Simulation summary

Within DFT-PBEsol, TiNbMoSi6 (space group P2) (remark: without LO-TO splitting) is found to have a highest phonon wavenumber at q = 0 (without LO–TO splitting) of 419 cm^-1.
Within DFT-PBEsol, NbTi3C2N2 (space group I4/mmm) is found to have a volume per atom of 9.9 Å3/atom.
SrAg2PbCl6 (space group R-3) (+1.5% uniaxial strain along [1-100]) was studied in vdW-DF-cx (remark: doubtful: the k-points may have missed a band edge, or a crossing of bands), where its calculated energy band gap equals 3.22 eV.
Ti2WSi2 (space group P4/mbm) was studied in MS-PBEl, where its volume per atom equals 14.7 Å3/atom.
Within PET-MAD-S 1.6 (machine-learned potential), Mg4SSe2Te (space group P-4m2) is found to have a compression modulus of 47 GPa.
Cs2SiS3 (space group C2/m) was studied in DFT-PBEsol, where its volume per atom equals 32.4 Å3/atom.
Y2Se2S (space group P-1) was studied in DFT-HSE06, where its calculated energy band gap equals 2.14 eV.
Ba2ZnWO6 (space group Fm-3m) was studied in DFT-PBEsol, where its lattice parameter along the a axis equals 8.089 Å, its density equals 7.779 g/cm^3 and its nearest-neighbor distance averaged over all atoms equals 2.135 Å. In experiments on it, a = 8.118 Å (powder XRD).
Within WC, Nb2C (space group P-3m1) (-3.6% uniaxial strain along [0001], other dimensions held) is found to have a calculated energy band gap of 0.00 eV. Experiment gives unstrained NbC0.5 (alloy, orthorhombic) a band gap of 0 eV (a metal, no gap).
ScMn2Si2 (space group I4/mmm) was studied in DFT (LDA), where its net magnetization equals 0.67 Bohr magnetons per atom.
Within DFT-HSE06, NbNi2 (space group Cmcm) (+0.8% biaxial strain in the (001) plane) is found to have a volume per atom of 13.0 Å3/atom.
Within DFT-HSE06, Ga4N2PAs (space group Pmm2) (remark: doubtful: it includes the strain energy of another functional's geometry) is found to have a formation energy from the elements of -0.21 eV atom⁻¹.
Within PET-MAD-S 1.6 (machine-learned potential), ordered Ca0.5Sr2.5As2 (space group P-3m1) is found to have a volume per atom of 32.4 Å3/atom.
Within DFT (LDA), silica (space group Cc) (+0.8% biaxial strain in the (010) plane) is found to have a calculated direct band gap of 6.403 eV. Experiment gives unstrained SiO2 (P42/mnm) an optical gap of 8.75 eV (single crystal, 290 K, optical absorption threshold).
Within DFT-PBEsol, YTaB4 (space group P6/mmm) is found to have a volume per atom of 10.1 Å3/atom.
NbPt (space group Amm2) (+1% uniaxial strain along [001], other dimensions held) was studied in DFT-r2SCAN (remark: without LO-TO splitting), where its highest phonon wavenumber at q = 0 (without LO–TO splitting) equals 206 cm^-1.
MnPt3Ga2 (space group P-3m1) was studied in HSE12 (remark: not the ground state), where its DOS near EF (about ±0.2 eV) equals 0.272 states/eV per atom, its spin polarization near the Fermi level equals -1.00 % and its maximum atom-resolved spin moment equals 4.493 μ_B.
Pd3Cu2AuIn6 (space group R-3) was studied in DFT (LDA), where its volume per atom equals 19.4 Å3/atom.
Within DFT (LDA), MgZn2SeTe2 (space group P3m1) is found to have a volume per atom of 26.4 Å3/atom.
Within DFT-r2SCAN, Fr2K2Br3Cl (space group Pm) is found to have an orientationally averaged electronic relative permittivity εr,∞ of 2.493 and a long-wavelength index of refraction (isotropic average) of 1.579.
Ru2CoAl4 (space group R-3m) (+2% uniaxial strain along [11-20], other dimensions held) was studied in DFT-r2SCAN (remark: without LO-TO splitting), where its highest phonon wavenumber at q = 0 (without LO–TO splitting) equals 346 cm^-1.
Within DFT (LDA), AuNO2F6 (space group P2/m) (at 1 GPa) is found to have a calculated direct band gap of 1.925 eV.
Within WC, HfCo2B2 (space group I4/mmm) is found to have a volume per atom of 10.0 Å3/atom.
Within DFT-r2SCAN, rubidium pentafluoroantimonate (space group Cmcm) (remark: doubtful) is found to have a hole eff. mass (directional harmonic avg.) of 7.247 m₀.
LiMoOsIn (space group F-43m) was studied in WC, where its DOS near EF (about ±0.2 eV) equals 0.142 states/eV per atom.
Within HISS, ordered Sc0.5Al0.5N (space group C2/m) is found to have a frequency of the lowest Γ-point optical mode (negative values denote imaginary frequencies) of 212.0 cm^-1.
MnFe2Ru (space group I4/mmm) was studied in DFT-PBEsol, where its Debye temperature from elastic constants equals 602.3 K.
Within HISS+SOC, La2Ni2Sn (space group Immm) (on the lattice of La2Pd2Sn) is found to have a DOS near EF (about ±0.2 eV) of 0.231 states/eV per atom.
Within PET-OMat-S+D3(BJ) (machine-learned potential), In2Al5Sb7 (space group I-4m2) (remark: without LO-TO splitting) is found to have a highest phonon wavenumber at q = 0 (without LO–TO splitting) of 334 cm^-1.
Nb3Ge5As (space group C2) was studied in MS1, where its DOS near EF (about ±0.2 eV) equals 0.353 states/eV per atom.
Within DFT-r2SCAN, InAlSe3 (space group Cc) (remark: doubtful) is found to have a hole eff. mass (directional harmonic avg.) of 0.514 m₀.
Within DFT-r2SCAN, In2GaAlP4 (space group Amm2) is found to have a volume per atom of 22.9 Å3/atom.